Formula	Space group	System	Theory	Remark	Result	measured
ZnRb₂GeTe₄	I4̄2m, #121	-	OFR2	-	conduction-band effective mass 0.35 m₀	-
W2VSi6	Fmmm	-	DFT (PBEsol)	-	DOS near EF (about ±0.2 eV) 0.314 states/eV per atom; VRH shear modulus G 173.6 GPa; modulus of elasticity (Hill average) 410.8 GPa; polycrystalline Poisson's ratio ν (Hill average) 0.184; speed of sound (longitudinal, polycrystalline) 7.361 km s⁻¹; transverse acoustic velocity vT in polycrystalline form 4.583 km s⁻¹	-
C54 TiSi₂	-	biaxially strained by -1% in the (010) plane	HISS	-	DOS near EF (about ±0.2 eV) 0.262 states/eV per atom	-
AlN	F4̄3m, #216	-3% strain applied along the [110] axis	HSE06 hybrid DFT	-	average volume per atom 10 Å³ per atom	unstrained AlN (P63mc): volume = 10.43 Å³/atom (diffraction)
ScBiO2I2	P4mm	-	SevenNet-l3i5+D3(BJ) (machine-learned potential)	-	stiffness matrix element C44 4.44 GPa; polycrystalline Poisson's ratio ν (Hill average) 0.319	-
SnZnPtRh	Pmmm, #47	-	DFT (PBEsol)	-	lowest ω_opt(Γ) (< 0 if imaginary) 67.46 cm^-1	-
Hf3Ni2IrCu3Al3	Imm2	-	r2SCAN+rVV10	-	E_f -0.6 eV per atom	-
zinc-blende BP	F4̄3m, #216	+3% [110]/[001] shear strain	DFT (PBEsol)	-	E_strained − E_unstrained 6.100 meV/atom; shear stress 5.644 GPa	-
Ra₂Rb₂S₃	C2/m, #12	-	HSE06 hybrid DFT	-	average distance from S to its 6 nearest neighbors 3.280 angstrom	-
AlRu₃Mo₄	P4/mmm, #123	at the lattice parameters of Ta₄Ru₃Al	DFT (PBEsol)	-	mean nearest-neighbour distance 2.691 angstrom; average Mo-site bond length (12 nearest neighbors) 2.837 angstrom	-
BeRbK₃As₂	R3m, #160	at the lattice parameters of K₃RbBeP₂	r2SCAN+D3(BJ)	-	static dielectric constant 7	-
Ti2CuNi3Al2	P-4m2	-	r2SCAN+rVV10	-	average volume per atom 13 Å³ per atom	-
MnF₃	Pm3̄m, #221	-	r2SCAN+SOC	-	net magnetic moment μ 1.0 μ_B/atom	-
AlGaBeSe₄	I4̄, #82	-	HSE06 hybrid DFT	without LO-TO splitting	highest optical phonon frequency at Γ 491 cm^-1	-
Ag₇Co	Fmmm, #69	-	EAM (force field)	-	average volume per atom 16 Å³ per atom	-
Ga₂Rh₃V	P4/mmm, #123	-	DFT (PBEsol)	-	average volume per atom 13 Å³ per atom	-
MgZn2Cd4O7	Imm2	-	DFT-LDA	-	average volume per atom 14 Å³ per atom	-
Sn₃AgSr	I4mm, #107	-	DFT (PBEsol)	-	DOS near EF (about ±0.2 eV) 0.301 states/eV per atom	-
Zn₂KBO₃Cl₂	R32, #155	biaxially strained by +1.5% in the (0001) plane	PBE0	-	lowest ω_opt(Γ) (< 0 if imaginary) 48.15 cm^-1	-
Ta3Ir5	Amm2	at 12 GPa	HSE06 hybrid DFT	-	DOS near EF (about ±0.2 eV) 0.357 states/eV per atom	-
ordered Sn₀.₇₅Si₀.₂₅O₂	P4̄m2, #115	2.5 GPa	HSE12s	-	computed minimum direct band gap 4.410 eV	-
full-Heusler SnRu₂Zr	-	biaxially strained by -0.5% in the (001) plane	DFT (PBEsol)	-	lowest ω_opt(Γ) (< 0 if imaginary) 187.9 cm^-1	-
POF	P2₁, #4	-	PET-OMat-S+D3(BJ) (machine-learned potential)	-	average volume per atom 16 Å³ per atom	-
InSbGeSe4	R3m	-	LAK	-	conduction-band effective mass 0.27 m₀	-
BaHfV2O8	P-3m1	-	BEEF-vdW	-	lowest ω_opt(Γ) (< 0 if imaginary) 19.14 cm^-1	-
matlockite (PbFCl)	P4/nmm	-	DFT (PBEsol)	without LO-TO splitting	highest optical phonon frequency at Γ 287 cm^-1	-
SrAu2GaSn	I-4m2	-	r2SCAN meta-GGA	-	average volume per atom 23 Å³ per atom	-
MgCu5	Cmmm	-	HSE06 hybrid DFT	-	average volume per atom 13 Å³ per atom	-
wurtzite ZnTe	-	biaxially strained by -0.75% in the (101̄0) plane	r2SCAN meta-GGA	without LO-TO splitting	highest optical phonon frequency at Γ 181 cm^-1	unstrained ZnTe (zinc blende, F-43m): highest zone-centre phonon = 177 cm⁻¹ (single crystal, 300 K, off-resonance Raman)
Re₃S₅Se	P3m1, #156	-	DFT-LDA	doubtful: it relaxed to a cell whose proportions differ from the given one's by over 8%	E_f -0.4 eV per atom	-
YSc2InN4	Pmm2	-	SevenNet-0 (machine-learned potential)	-	E_f -1.3 eV per atom	-
InAu₅F₈	I4̄, #82	at the lattice parameters of Ag₅InF₈	HISS	doubtful	computed minimum direct band gap 0.692 eV	-